First-principles data

Formula; Space group; Case; Functional; Result; expt.
hexagonal close-packed nickel(0001) surface; -; 8.2 Å thick film; DFT-PBE; E_vac − EF 5.10 eV; Ni (Fm-3m): work function = 5.03 eV (Richardson value with A = 1380 A/cm2K2, thermionic emission)
CdAl2Se4 (cadmium aluminum selenide); I41/amd; mercury substitutional on cadmium, substituted fraction x = 1/4; HSE06@PBE; "calculated widest DOS gap near the Fermi level EF 2.040 eV; calculated energy gap between occupied and unoccupied states 2.040 eV"; undoped CdAl2Se4 (I-4): band gap = 3.08 eV (13 K, optical energy gap)
AlN; F-43m; -; DFT-PBEsol; bulk modulus B0 200 GPa; AlN (P63mc): bulk modulus = 200 GPa
AlP; C2/m; -; DFT-PBE; mean atomic volume 21.5 Å3/atom; -